Simulation summary

Calculations on Ba3Zr2S7 (space group P42/mnm) with r2SCANh yield a theoretical E_gap of 1.6 eV. Measurements on Ba3Zr2S7 (P42/mnm) find a band gap of 1.28 eV (single crystal, 295 K, photoluminescence peak).
With r²SCAN, we obtain for La2Zr2O7 (space group Fd-3m) a B0 of 169 GPa. Experimentally, it has a bulk modulus of 171 GPa (pyrochlore, 298 K, value for fully dense material, ultrasonic pulse-echo).
Calculations on Be3Mn4Si3O12S (space group P-43n) with LAK yield a formation energy per atom of -2.7 eV atom⁻¹.
Calculations on β-CdTeO3 (space group Pnma) (on the r2SCAN structure) with HSE06 with spin-orbit coupling yield a theoretical direct gap Eg^dir of 3.90 eV.
With rVV10, we obtain for cubic tantalum carbide a modulus of elasticity in shear (isotropic) of 207 GPa, a polycrystalline Young's modulus E of 509 GPa, an isotropic Poisson ratio ν of 0.229, an elastic constant C11 of 692 GPa, an elastic constant C12 of 124 GPa and an elastic constant C13 of 124 GPa. Measurements on it find a shear modulus of 216 GPa (room-temperature experiment of Brown et al. 1966), a Young's modulus of 560 GPa, a Poisson's ratio of 0.24 (face centered cubic), a C11 of 550 GPa (B1, single crystal, neutron data) and a C12 of 150 GPa (B1, single crystal, neutron data).
Calculations on SrZrO3 (space group Pnma) with vdW-DF2 yield a volume of 15 A^3/atom. Experimentally, it has a volume of 13.79 Å³/atom (diffraction).
With optB86b-vdW, we obtain for B2 cesium chloride a longitudinal wave velocity vl of 2.96 km/s, a shear wave velocity of 1.72 km/s and a Debye temperature (ΘD) of 175 K. In the lab, it shows a longitudinal speed of sound of 2.82 km/s (CsCl type, 286 K, Hill average from single-crystal constants, ultrasonic pulse), a transverse speed of sound of 1.585 km/s (CsCl structure, polycrystal, derived from elastic constants and density, VRH average) and a Debye temperature of 168 K (CsCl structure, from elastic constants, near 0 K).
With PBE+U, we obtain for MnV2O4 (space group No. 227) (remark: in its own antiferromagnetic order) a magnetization M of 0.0 μB/atom. As measured, it has a saturation moment per atom of 0.293 μB (spinel, 4 K).
Calculations on monoclinic bismuth manganite (space group No. 15) with rVV10 (remark: without LO-TO splitting) yield a highest-frequency Γ mode without LO–TO splitting of 506 cm-1. When it is measured, the highest zone-centre phonon is 628 cm⁻¹ (monoclinic distorted perovskite, single crystal, 10 K, infrared reflectivity).
Calculations on rock salt thorium monocarbide (space group No. 225) with BEEF-vdW, with its ensemble's spread yield a formation energy per atom of -0.3 eV atom⁻¹. Measurements on it find a formation enthalpy of -125 kJ/mol, or -0.648 eV/atom (NaCl type).
With MS2, we obtain for C14 Laves phase TiCr2 an elastic constant C33 of 320 GPa, an elastic constant C44 of 49.2 GPa and an elastic constant C66 of 89.3 GPa.
With optB88-vdW, we obtain for B2 ErAu an a of 3.552 Å. In experiments on it, a = 3.527 Å (diffraction).
Calculations on Zr5Sn3 (space group No. 193) with r2SCAN+D3 yield a formation energy per atom of -0.7 eV atom⁻¹. Experimentally, it has a formation enthalpy of -569.6 kJ/mol (direct synthesis calorimetry).
Calculations on Li(H2SeO3)(HSeO3) (space group Pc) with optB86b-vdW yield a volume of 11 A^3/atom. As measured, it has a volume of 10.82 Å³/atom (diffraction).
Calculations on potassium dimolybdate (K2Mo2O7) (space group No. 2) with r2SCAN+D4 yield an a of 6.937 Å, a b-axis lattice constant of 7.210 Å, a unit-cell edge length c of 7.519 Å, a unit cell angle ∠(b, c) of 82.39 deg, a β angle of 68.01 deg and a γ of 85.48 deg.
With r2SCAN+D4, we obtain for K2Ce(PO4)2 (space group No. 141) a formation energy per atom of -2.8 eV atom⁻¹.
Calculations on rutile iron(II) fluoride with r²SCAN yield a volume of 12 A^3/atom. Measurements on it find a volume of 12.17 Å³/atom (diffraction).
With r²SCAN, we obtain for spinel sodium tungstate a formation energy per atom of -2.4 eV atom⁻¹. In the lab, it shows a formation enthalpy of -370.2 kcal/mol (298 K).
Calculations on scheelite-type lead tungstate (space group No. 88) (on the r2SCAN structure) with HISS yield a theoretical E_gap of 5.0 eV. In the lab, it shows a band gap of 3.9 eV (scheelite).
Calculations on dicobalt silicide (Co2Si) (space group No. 62) with r2SCAN+rVV10 yield an a of 4.836 Å, a b-axis lattice constant of 3.698 Å and a unit-cell edge length c of 6.951 Å. As measured, it has a = 4.918, b = 3.738, c = 7.109 Å (diffraction, on the paper's own axes).
With r2SCAN+D3, we obtain for pyrite-type RhSe2 (space group Pa-3) an a of 6.018 Å. Measurements on it find a = 6.002 Å (pyrite, 66.7 at.% Se, X-ray powder diffraction).
With B3LYP, we obtain for zinc-blende AlP (space group F-43m) a theoretical E_gap of 3.0 eV. Experimentally, AlP (F-43m) has a band gap of 2.42 eV (zincblende, 300 K, indirect).
Calculations on Ta4AlC3 (space group No. 194) with revPBE (remark: the same as without the splitting, since it is a metal in revPBE) yield a highest zone-centre mode frequency (LO/TO splitting included) of 663 cm-1.
With revTPSS, we obtain for CsYCdSe3 (space group Cmcm) an a of 4.262 Å, a b-axis lattice constant of 16.173 Å and a unit-cell edge length c of 11.077 Å. Experimentally, CsYCdSe3 (Cmcm) has a = 4.239, b = 15.819, c = 11.064 Å (153 K, diffraction, on the paper's own axes).